{"compound": "Sc₃Ga₂N₅(100) surface", "space_group": "C2/m, monoclinic", "system": "9.0 Å thick film", "method": "GGA-PBEsol", "conduction band minimum below the vacuum level [eV]": 3.48}
{"compound": "Ti₂N", "space_group": "Fddd, orthorhombic", "method": "GFN1-xTB (tight binding)", "average volume per atom [Å³/atom]": 12.2, "experiment": "Ti2N (I41/amd): volume = 12.58 Å³/atom (diffraction)"}
{"compound": "WMoTe₄", "space_group": "Cm, monoclinic", "system": "two-dimensional crystal, 2-layer-thick film", "method": "RPBE", "remark": "doubtful", "VBM depth below vacuum [eV]": 4.61}
{"compound": "alpha-CuInSe₂", "system": "cadmium replacing indium (CdIn), 1 out of 8", "method": "GGA-PBEsol", "theoretical energy gap between occupied and unoccupied states [eV]": 0.000}
{"compound": "CoNiGeSi(010) surface", "space_group": "P2₁/m, monoclinic", "system": "6.5 Å thick film", "method": "GGA-PBEsol", "E_vac − E_F [eV]": 4.71}
{"compound": "GaAl₄P₂Sb₃(112̄0) surface", "space_group": "R3m, rhombohedral", "system": "8.3 Å thick film", "method": "PBE+D3", "VBM depth below vacuum [eV]": 4.85}
{"compound": "NaLiSiH₆(110) surface", "space_group": "F4̄3m, cubic", "system": "5.0 Å thick film", "method": "DFT-LDA", "theoretical energy gap [eV]": 2.05}
{"compound": "PbO", "space_group": "P4/nmm, tetragonal", "method": "HSE06@PBE", "theoretical energy gap [eV]": 2.04, "experiment": "band gap = 1.9 eV (tetragonal alpha-PbO, optical measurement)"}
{"compound": "WMoSi₄(010) surface", "space_group": "Cmmm, orthorhombic", "system": "3.9 Å thick film", "method": "GGA-PBEsol", "E_surf [J m-2]": 2.63}
{"compound": "Hf₂SnS₃Se₃", "space_group": "Cm, monoclinic", "system": "two-dimensional crystal, layer number N = 1", "method": "PBE0@PBE", "theoretical energy gap [eV]": 1.91}
{"compound": "Na₂CuInP₂(001) surface", "space_group": "P4̄m2, tetragonal", "system": "14.2 Å thick film", "method": "HSE", "conduction band minimum below the vacuum level [eV]": 1.76}
{"compound": "AlGa3Sb4", "space_group": "P-43m", "system": "Ge substituting for Sb, 25% Ge", "method": "PBE+D3(BJ)", "remark": "doubtful", "total spin magnetic moment of the cell [μ_B]": 0.000, "maximum spin magnetic moment on a single atom [μ_B]": 0.000}
{"compound": "Sn₃GeS₈", "space_group": "P2/m, monoclinic", "method": "PBE+D3(BJ)", "conduction-band effective mass [m_e]": 0.51}
{"compound": "InBP₂(112̄0) surface", "space_group": "R3m, rhombohedral", "system": "3.6 Å thick film", "method": "PBE+D3(BJ)", "conduction band minimum below the vacuum level [eV]": 4.17}
{"compound": "Fe3NiB2", "space_group": "Fmm2", "system": "(110) surface, 7.2 Å film", "method": "GGA-PBEsol", "electronic density of states near the Fermi level (within about 0.2 eV) [states/eV per atom]": 0.651, "degree of spin polarisation around E_F [%]": -32.70, "maximum spin magnetic moment on a single atom [μ_B]": 2.504}
{"compound": "Zr₂Ga(101) surface", "space_group": "I4/mcm, tetragonal", "system": "10.5 Å thick film", "method": "DFT-LDA", "remark": "doubtful: it includes the strain energy of another functional's geometry", "E_surf [J m-2]": 1.97}
{"compound": "2H-WTe₂", "space_group": "P6₃/mmc, hexagonal", "system": "two-dimensional crystal, layer number N = 1", "method": "HSE06@PBE", "conduction band minimum below the vacuum level [eV]": 3.18}
{"compound": "Fe2SeTe", "space_group": "P-6m2", "system": "(11-20) surface, 4.0 Å film", "method": "GGA-PBE", "net spin moment [μ_B/atom]": 1.51}
{"compound": "K2NaNb3O9", "space_group": "P3m1", "system": "neutral Cu interstitial, 30-atom cell, from the pure elements", "method": "MACE-MPA-0+D3(BJ) (machine-learned potential)", "E_f [eV]": 2.44}
{"compound": "Ag₄AuCuSn₆", "space_group": "R3̄, rhombohedral", "method": "PET-OMAD-S (machine-learned potential)", "formation energy from the elements [eV atom⁻¹]": -0.03}
{"compound": "CsMgCl₃(101̄0) surface", "space_group": "P6₃/mmc, hexagonal", "system": "6.2 Å thick film", "method": "PBE0@PBE", "theoretical energy gap [eV]": 7.06, "experiment": "bulk CsMgCl3 (P63/mmc): band gap = 8.5 eV"}
{"compound": "2H-LaBr₂", "space_group": "P6₃/mmc, hexagonal", "system": "two-dimensional crystal, 4-layer-thick film", "method": "PBE+D3(BJ)", "theoretical energy gap [eV]": 0.00}
{"compound": "Al4As3P", "space_group": "P-43m", "method": "PBE+D3(BJ)", "bulk modulus K [GPa]": 76}
{"compound": "In₂AlP₂As(010) surface", "space_group": "Cm, monoclinic", "system": "8.2 Å thick film", "method": "SevenNet-l3i5+D3(BJ) (machine-learned potential)", "E_surf [J m-2]": 0.84}
{"compound": "α-PtO2", "space_group": "P-3m1", "system": "sheet, 2 layers", "method": "PBE+D3(BJ)", "average distance from each atom to its closest neighbor [angstrom]": 2.042, "distance between the outermost atomic planes [angstrom]": 6.114, "mean interlayer spacing ⟨d⟩ [angstrom]": 4.221}
{"compound": "GeSiN2O", "space_group": "P21", "system": "(100) surface, 9.7 Å film", "method": "r2SCAN+D3(BJ)", "remark": "doubtful: it includes the strain energy of another functional's geometry", "E_surf [J m-2]": 1.87}
{"compound": "InAlAsSb", "space_group": "P2221", "system": "neutral Al vacancy, 32-atom cell, from the pure elements", "method": "DFT-LDA", "remark": "doubtful: it includes the strain energy of another functional's geometry", "E_f [eV]": 3.11}
{"compound": "Mg₃FeSi₂O₈", "space_group": "Pmc2₁, orthorhombic", "method": "GGA-PBEsol", "lattice parameter a [angstrom]": 6.025, "length of lattice vector b [angstrom]": 4.759, "lattice constant c [angstrom]": 10.22, "crystallographic density D_x [g/cm^3]": 3.545, "average distance from each atom to its closest neighbor [angstrom]": 1.762, "mean interatomic distance between iron and its 6 nearest neighbouring atoms [angstrom]": 2.159}
{"compound": "AlB3N4", "space_group": "P-43m", "method": "PET-OMat-S (machine-learned potential)", "average volume per atom [Å³/atom]": 7.1}
{"compound": "ZrTi₄N₅(001) surface", "space_group": "I4/m, tetragonal", "system": "4.3 Å thick film", "method": "r²SCAN", "E_vac − E_F [eV]": 2.38}
{"compound": "InGa₂PAs₂", "space_group": "P3m1, trigonal", "system": "zinc replacing indium (ZnIn), 1 out of 4", "method": "rSCAN", "remark": "doubtful: it includes the strain energy of another functional's geometry", "substitution energy [eV]": 0.19}
{"compound": "marcasite-type RuSb2", "space_group": "Pnnm", "method": "GGA-PBE", "average volume per atom [Å³/atom]": 21.8, "experiment": "volume = 21.05 Å³/atom (diffraction)"}